Simulation summary

Compound  Symmetry  System  Method  Remark  Result  experimental value
zinc-blende Si0.5Ge0.5  -  under uniaxial strain of +1.5% in the [110] direction  r2SCAN  without LO-TO splitting  highest phonon wavenumber at q = 0 (without LO–TO splitting) 416 1/cm  Si0.5Ge0.5 (diamond-type random alloy, Fd-3m): highest zone-centre phonon 490 cm⁻¹ (film, 300 K, Raman scattering)
Ti8Ni2AgPd  I4/mmm  -  r2SCAN+rVV10  -  density of states N(E) averaged over approximately EF ± 0.4 eV 0.720 states/eV per atom; formation energy referenced to the P4/mmm phases of Ti4NiPd and Ti4NiAg 8.978 meV atom⁻¹  -
B4PAsSb2  #25  external pressure of 6 GPa  r2SCAN+D4  -  cell volume per atom 14.5 Å³/atom  -
AgIn2  #225  -  PBEsol  -  calculated VBM–CBM gap 0.00 eV  AgIn2 (C16, I4/mcm): band gap 0 eV (a metal, no gap)
CuZn2Al  #59  -  SG4  -  cell volume per atom 13.7 Å³/atom  -
CaAgZnSi2  #119  -  WC  -  density of states N(E) averaged over approximately EF ± 0.2 eV 0.206 states/eV per atom  -
ordered Cs0.25K0.75Cl  #65  -  r2SCAN+D4  -  cell volume per atom 33.8 Å³/atom  -
BiSb (bismuth antimonide)  #160  -  r2SCAN  -  cell volume per atom 34.4 Å³/atom  -
NaLuS2 (sodium lutetium sulfide)  #166  -  vdW-DF2  -  cell volume per atom 23.1 Å³/atom  volume 21.49 Å³/atom (293 K, diffraction)
MgAgAl4  #12  (001) in-plane biaxial strain of +2.4%  SCAN  -  density of states N(E) averaged over approximately EF ± 0.2 eV 0.351 states/eV per atom  -
Cd2BeS2Te  I-4m2  -  AK13  -  directional harmonic mean hole mass ⟨1/mh*⟩⁻¹ 0.595 m_0  -
TiWSi2  #31  -  TM  -  cell volume per atom 14.3 Å³/atom  -
ZrVN2  #174  -  PET-MAD-S 1.6 (machine-learned potential)  -  C44 125.4 GPa; VRH Poisson's ratio 0.255; longitudinal sound velocity vl (polycrystalline) 8.219 km s⁻¹; polycrystalline transverse sound velocity 4.712 km s⁻¹; θD from elastic constants 697.1 K  -
In5As3Sb2  R3m  -  PET-OMAD-S (machine-learned potential)  -  formation enthalpy -0.13 eV per atom  -
Sr4YSc7O16  #6  -  r2SCAN+D3(BJ)-ATM  doubtful: it includes the strain energy of another functional's geometry  formation enthalpy -3.69 eV per atom  -
VCuNi  #187  -  HISS  -  frequency of the lowest Γ-point optical mode (negative values denote imaginary frequencies) -98.61 1/cm  -
MgLaAg2  #166  -  r2SCAN  -  formation enthalpy -0.27 eV per atom  -
CaMgNb2B8  Immm  -  BEEF-vdW  -  formation enthalpy -0.51 eV per atom  -
Mg4ZnSn  #123  -  HSE06  -  formation enthalpy -0.06 eV per atom  -
LuAsSSe3  P1  -  PBEsol  -  cell volume per atom 22.8 Å³/atom  -
Ti5In  #189  (0001) in-plane biaxial strain of -1%  r2SCAN  -  frequency of the lowest Γ-point optical mode (negative values denote imaginary frequencies) 124.6 1/cm  -
VGaO2  #166  -  r2SCAN  -  calculated VBM–CBM gap 0.00 eV  -
ScPt5S  #123  -  PBEsol  -  mass density 16.02 g/cm^3; nearest-neighbor distance averaged over all atoms 2.574 Å; cell parameter a 3.959 Å; unit-cell edge length c 6.959 Å; average Pt-site bond length (first coordination sphere) 2.673 Å  -
RbCsAg3AuP2  #8  -  PBEsol  doubtful  static relative permittivity 14.1  -
W3Ga  #223  -  r2SCAN  -  density of states N(E) averaged over approximately EF ± 0.2 eV 0.364 states/eV per atom; shear modulus (VRH average) 145.7 GPa; Hill-averaged Young's modulus 371.5 GPa; C11 544.3 GPa; C12 140.8 GPa; C44 116.9 GPa  -
ordered Sn0.4Ge0.2Si0.4  #166  (0001) in-plane biaxial strain of -1.6%  r2SCAN+SOC  -  density of states N(E) averaged over approximately EF ± 0.2 eV 0.126 states/eV per atom; energy relative to the unstrained structure 5.738 meV atom⁻¹; average of the two in-plane principal stresses (tension taken as positive) -2.181 GPa  -
CdZn3Se2Te2  #156  -  PBEsol  -  calculated VBM–CBM gap 0.00 eV  -
RbNaSe  P4/nmm  -  MACE-MPA-0 (machine-learned potential)  -  shear modulus (VRH average) 11.02 GPa; Hill-averaged Young's modulus 27.99 GPa; C11 38.99 GPa; C12 5.94 GPa; C13 15.42 GPa; C33 30.57 GPa  -
Mg2HfZr3In6  #107  external pressure of 4.5 GPa  HSE06  -  calculated VBM–CBM gap 0.00 eV  -
Ba2ReH7  #8  (001) in-plane biaxial strain of -0.8%  PBEsol  without LO-TO splitting  highest phonon wavenumber at q = 0 (without LO–TO splitting) 2005 1/cm  -
BaSn2Te3  #15  -  PBEsol  -  directional harmonic mean hole mass ⟨1/mh*⟩⁻¹ 0.597 m_0  -
GaVO4  C2/m  -  evGW0@r2SCAN  -  calculated VBM–CBM gap 4.53 eV  -